When Ge3Sb2S3Te3 in Cm (-1.5% biaxial strain in the (100) plane) is calculated with GGA-PBEsol, the ΔE vs. the undeformed cell is 3.299 meV/atom and the mean in-plane stress (negative in compression) is -1.284 GPa.
We ran HSE06@PBE on normal spinel magnesium gallate (at p = 1.5 GPa) and found that its calculated band gap E_g is 5.08 eV.
When rhombohedral Er3Mn2O14V3 in R-3m, rhombohedral is calculated with PBE+U, the volume per atom is 11.3 Å³ per atom.
When orthorhombic GeSiSn2 in Pmm2, orthorhombic (-0.75% axial strain in the [100] direction) is calculated with GFN1-xTB (tight binding), the ΔE vs. the undeformed cell is 0.374 meV/atom and the uniaxial stress σ (positive in tension) is -0.429 GPa.
We ran r2SCAN+D3(BJ) on hexagonal AlBNP in P-6m2, hexagonal and found that its mass density is 2.202 g/cm3, its mean nearest-neighbour (NN) spacing is 1.819 angstrom, its lattice parameter along the a axis is 3.150 angstrom, its lattice constant c is 7.263 angstrom and its ⟨d_NN⟩ (Al site, 3-fold coordination) is 1.819 angstrom.
We ran r²SCAN on Heusler Co2GeZn (remark: doubtful) and found that its E_f is -0.04 eV/atom.
When cubic Cs2F6LiMn in Fm-3m, cubic is calculated with GGA-PBEsol, the E_f is -2.69 eV/atom.
We ran PBE+SOC on tetragonal Cd2SeTe in P-4m2, tetragonal ((001)-plane biaxial strain: -0.8%) and found that its min. optical phonon freq. at Γ (imag. as negative) is 31.12 cm⁻¹.
We ran GGA-PBE on cubic HfO2 in Fm-3m and found that its min. optical phonon freq. at Γ (imag. as negative) is 224.3 cm⁻¹.
We ran PBE0 on tetragonal InN4ScY2 in I-4m2, tetragonal and found that its calculated band gap E_g is 2.48 eV.
When Mg2CuGeO4 in Cm is calculated with GGA-PBEsol, the E_f is -1.78 eV/atom.
When monoclinic zirconium dioxide in P21/c, monoclinic is calculated with r²SCAN, the G_Hill is 91.92 GPa, the E_VRH is 237.4 GPa, the Poisson's ratio (Voigt–Reuss–Hill average) is 0.291, the longitudinal acoustic velocity (polycrystalline average) is 7.350 km s⁻¹ and the polycrystalline transverse sound velocity is 3.989 km s⁻¹. Experiment gives it a shear modulus of 97 GPa (monoclinic, polycrystal, extrapolated to zero porosity), a Young's modulus of 250 GPa (monoclinic) and a Poisson's ratio of 0.3 (monoclinic, ceramic). Experiment gives ZrO2 (phase not stated) a longitudinal speed of sound of 7020 m/s (ceramic, sample density 5.70 g/cm3) and a transverse speed of sound of 3660 m/s (ceramic, sample density 5.70 g/cm3).
When cubic HgPt3 in Pm-3m, cubic ((111)-plane biaxial strain: -0.8%) is calculated with PET-OMAD-S (machine-learned potential) (remark: without LO-TO splitting), the highest-frequency Γ mode without LO–TO splitting is 179 cm⁻¹.
When trigonal CdSSeZn in P3m1, trigonal ((0001)-plane biaxial strain: +1%) is calculated with GGA-PBE, the lattice parameter along the a axis is 4.126 angstrom, the lattice constant c is 6.775 angstrom, the mass density is 4.802 g/cm3, the mean nearest-neighbour (NN) spacing is 2.493 angstrom, the minimum first-shell distance around Zn is 2.471 angstrom and the longest Zn–X distance (X = first-shell neighbor) is 2.476 angstrom.
When tetragonal calcium titanium oxide in I4/mcm, tetragonal is calculated with LDA, the volume per atom is 10.8 Å³ per atom. When CaTiO3 (I4/mcm) is measured, the volume is 11.76 Å³/atom (298 K, diffraction).
When hexagonal boron nitride in P-6m2, hexagonal (-3% axial strain in the [11-20] direction) is calculated with rev-vdW-DF2, the lattice parameter along the a axis is 2.505 angstrom, the lattice constant c is 6.469 angstrom, the mass density is 2.390 g/cm3, the mean nearest-neighbour (NN) spacing is 1.426 angstrom, the minimum first-shell distance around B is 1.426 angstrom and the longest B–X distance (X = first-shell neighbor) is 1.448 angstrom. In the lab, unstrained BN (hexagonal B12) shows a density of 2.25 g/cm³ (X-ray density). In the lab, unstrained BN (α-BN, graphite type, P-6m2) shows a = 2.504, c = 6.674 Å.
We ran MACE-MPA-0 (machine-learned potential) on CuPt-ordered GaInP2 in R3m, rhombohedral ((0001)-plane biaxial strain: -1.5%) and found that its ΔE vs. the undeformed cell is 4.869 meV/atom and its mean in-plane stress (negative in compression) is -2.199 GPa.
When a freestanding sheet of HfSe4Zr (+2% in-plane biaxial strain) is calculated with HSE06@PBE, the calculated direct band gap is 1.657 eV.
We ran optB86b-vdW on B32 sodium thallide ((110)-plane biaxial strain: +3%) and found that its volume per atom is 27.8 Å³ per atom. As measured, unstrained NaTl (Fd-3m) has a volume of 25.97 Å³/atom (diffraction).
When monoclinic AsGa2P in Cm, monoclinic is calculated with PET-OMat-S+D3(BJ) (machine-learned potential), the Debye temperature Θ_D from the average sound velocity is 362.8 K.
We ran PBE+U on monoclinic Nb2NiO8Sn in C2/m, monoclinic ((001)-plane biaxial strain: -0.5%) and found that its calculated band gap E_g is 2.94 eV.
When monoclinic TiW4 in C2/m, monoclinic (-2.25% axial strain in the [010] direction) is calculated with GGA-PBE, the electronic density of states near the Fermi level (within about 0.2 eV) is 0.618 states/eV per atom, the ΔE vs. the undeformed cell is 7.421 meV/atom and the uniaxial stress σ (positive in tension) is -6.491 GPa.
We ran TASK on tetragonal As3Ga4P in I-42m, tetragonal ((001)-plane biaxial strain: -1.5%) and found that its hole eff. mass (directional harmonic avg.) is 0.175 m_e.
When orthorhombic As2Ga4NP in Pmm2, orthorhombic is calculated with PBE+D3(BJ), the volume per atom is 21.3 Å³ per atom.
When rock-salt HfN in Fm-3m is calculated with LDA, the mass density is 14.37 g/cm3, the mean nearest-neighbour (NN) spacing is 2.232 angstrom, the lattice parameter along the a axis is 4.464 angstrom and the ⟨d_NN⟩ (N site, 6-fold coordination) is 2.232 angstrom. Experimentally, HfN (Fm-3m) has a density of 14 g/cm³ (theoretical density) and a = 4.527 Å (powder X-ray diffraction).
When hexagonal molybdenum disilicide ((0001)-plane biaxial strain: +3%) is calculated with GGA-PBEsol, the ΔE vs. the undeformed cell is 30.24 meV/atom and the mean in-plane stress (negative in compression) is 11.33 GPa.
We ran rev-vdW-DF2 on trigonal MoS3Sb in P3m1, trigonal and found that its lattice parameter along the a axis is 3.957 angstrom, its lattice constant c is 7.752 angstrom, its mass density is 4.959 g/cm3 and its mean nearest-neighbour (NN) spacing is 2.496 angstrom.
We ran GGA-PBEsol on MnCoNi2 in Pmmm (-1.6% biaxial strain in the (001) plane) (remark: not the ground state) and found that its lattice parameter along the a axis is 2.430 angstrom, its cell length b is 3.481 angstrom, its lattice constant c is 4.985 angstrom, its mass density is 9.105 g/cm3, its mean nearest-neighbour (NN) spacing is 2.430 angstrom and its longest Ni–X distance (X = first-shell neighbor) is 2.543 angstrom.
We ran GGA-PBEsol on monoclinic Al2BN4Y in Cm, monoclinic (at p = 6 GPa) and found that its electron effective mass m* is 0.89 m_e.
We ran GFN1-xTB (tight binding) on trigonal Al2As2GaP in P3m1, trigonal ((0001)-plane biaxial strain: +1.5%) and found that its volume per atom is 22.5 Å³ per atom.
We ran GGA-PBEsol on orthorhombic GeO4Sn in Pmn21, orthorhombic and found that its lattice parameter along the a axis is 3.066 angstrom, its cell length b is 9.231 angstrom, its lattice constant c is 4.575 angstrom, its mass density is 6.548 g/cm3, its mean nearest-neighbour (NN) spacing is 1.941 angstrom and its minimum first-shell distance around Ge is 1.885 angstrom.
When half-Heusler AsCoZr is calculated with GGA-PBEsol, the electron effective mass m* is 2.40 m_e.